First-principles data

In6P2AsSb3 [Pm] | B3LYP | computed max. energy gap near E_F 0.240 eV | computed energy gap between occupied and unoccupied states 0.240 eV
Pb6Sn2S7Se [Pmmm], substitutional Cu on the Sn site, 1 out of 4 | HSE06 | computed max. energy gap near E_F 0.642 eV | computed energy gap between occupied and unoccupied states 0.000 eV
Ag2AlAsS4 [P1], substitutional Sn on the As site, 1 out of 4 | DSH (remark: doubtful) | computed max. energy gap near E_F 0.846 eV | computed energy gap between occupied and unoccupied states 0.846 eV
InGaAl2N4 [I-42m], substitutional Mg on the Al site, 1 out of 8 | DD-r²SCANH | computed max. energy gap near E_F 2.738 eV | computed energy gap between occupied and unoccupied states 0.000 eV | total spin moment m_s of the cell 1 μ_B | largest local magnetic moment (spin contribution) 0.172 μ_B
chalcopyrite silver aluminum selenide | rMGGAC | computed max. energy gap near E_F 2.501 eV | computed energy gap between occupied and unoccupied states 2.501 eV [measured: band gap 2.55 eV (chalcopyrite)]
Zn2SiO4-V [Imma], Pb substituting for Zn (site 3 of 3), 1 in 8 | RS-DDH+SOC | computed max. energy gap near E_F 4.048 eV | computed energy gap between occupied and unoccupied states 4.048 eV [measured: undoped Zn2SiO4 (willemite, R-3): band gap 5.4 eV]
Na2PSe3 [Cmce], substitutional N on the P site, 1 out of 4 | HSE06 | computed max. energy gap near E_F 1.982 eV | computed energy gap between occupied and unoccupied states 1.982 eV
palmierite-type barium orthovanadate, substitutional Te on the vanadium site, 12.5% Te doping | r²SCAN+D3(BJ) (remark: doubtful: the cells may differ in a second way, such as a distortion that only some of them made, so their differences needn't come from the stated change) | computed max. energy gap near E_F 2.248 eV | computed energy gap between occupied and unoccupied states 1.152 eV [measured: undoped Ba3V2O8 (R-3m): band gap 3.8 eV (powder, diffuse reflectance)]
Cd3Hg2Te5 [Cm] | HSE06 | computed max. energy gap near E_F 0.772 eV | computed energy gap between occupied and unoccupied states 0.772 eV
cubic potassium tantalate, substitutional S on the O site, 2.38% S doping | HSE06 | computed max. energy gap near E_F 2.828 eV | computed energy gap between occupied and unoccupied states 2.828 eV [measured: KTaO3 (Pm-3m): band gap 3.6 eV (n-type)]
In7P4As3 [Cm], substitutional Hg on the In site (site 3 of 7), 7.14% Hg doping | HSE06 | computed max. energy gap near E_F 0.748 eV | computed energy gap between occupied and unoccupied states 0.000 eV
Na2Ge3P3 [P-1], substitutional Sb on the P site (site 3 of 3), 1 out of 18 | PBEsol | computed max. energy gap near E_F 1.009 eV | computed energy gap between occupied and unoccupied states 1.009 eV
CaCdI4 [C2/m], substitutional Br on the I site (next to 1 Ca and 2 Cd), 1 out of 24 | N12-SX | computed max. energy gap near E_F 3.297 eV | computed energy gap between occupied and unoccupied states 3.297 eV
GaAl5N5P [R3], substitutional As on the N site (site 2 of 3), 1 out of 10 | HSE06 | computed max. energy gap near E_F 2.072 eV | computed energy gap between occupied and unoccupied states 2.072 eV
In4GaN5 [I-4] | HSE12 | computed max. energy gap near E_F 1.260 eV | computed energy gap between occupied and unoccupied states 1.260 eV [measured: Ga0.2In0.8N (alloy, P63mc): band gap 0.98 eV (film, 10 K, photoluminescence)]
Ag2ZnGeTe4 [I-4] | LMBJ | computed max. energy gap near E_F 0.842 eV | computed energy gap between occupied and unoccupied states 0.727 eV
In3Ga5Se4S4 [P1] | PBE0 | computed max. energy gap near E_F 2.016 eV | computed energy gap between occupied and unoccupied states 2.016 eV
BaLa2S4 [I-42d] | HISS | computed max. energy gap near E_F 3.392 eV | computed energy gap between occupied and unoccupied states 3.392 eV
Cd2HgS2Te [I-4m2], substitutional In on the Cd site, 1 out of 10 | HSE06 | computed max. energy gap near E_F 0.818 eV | computed energy gap between occupied and unoccupied states 0.000 eV
GaAl5PAs5 [Pmm2], substitutional Sb on the P site, 1 out of 4 | r²SCAN0 | computed max. energy gap near E_F 2.825 eV | computed energy gap between occupied and unoccupied states 2.825 eV
Ba2Sc2O5 [Cm], substitutional F on the O site (4-fold site), 1 out of 20 | evGW@r²SCAN (remark: doubtful: the cell, or its vacuum, may be too small for this result) | computed max. energy gap near E_F 2.068 eV | computed energy gap between occupied and unoccupied states 2.068 eV
GeBi2Te4 [R-3m], substitutional Sc on the Ge site, 1 out of 4 | HSE06 | computed max. energy gap near E_F 1.119 eV | computed energy gap between occupied and unoccupied states 0.000 eV [measured: undoped GeBi2Te4 (R-3m): band gap 0.23 eV]
CaAl2SiO6 [Cc], substitutional Ge on the Si site, 1 out of 4 | HSE06 (remark: doubtful: the cell isn't fully relaxed) | computed max. energy gap near E_F 6.203 eV | computed energy gap between occupied and unoccupied states 6.203 eV
m-zirconia, substitutional Sr on the Zr site, 1 out of 8 | DD-RSH-CAM (remark: doubtful: the moment doesn't fit the electron count, so bands are partly filled on this k-mesh) | computed max. energy gap near E_F 3.463 eV | computed energy gap between occupied and unoccupied states 0.000 eV | total spin moment m_s of the cell 1 μ_B | largest local magnetic moment (spin contribution) 0.662 μ_B [measured: undoped ZrO2 (P21/c): band gap 5.5 eV]